Calculated properties

claudetite I (arsenic trioxide) was studied in revPBE+D3, where its cell volume per atom equals 15.4 Å^3/atom. In the lab, it shows a volume of 15.41 Å³/atom (diffraction).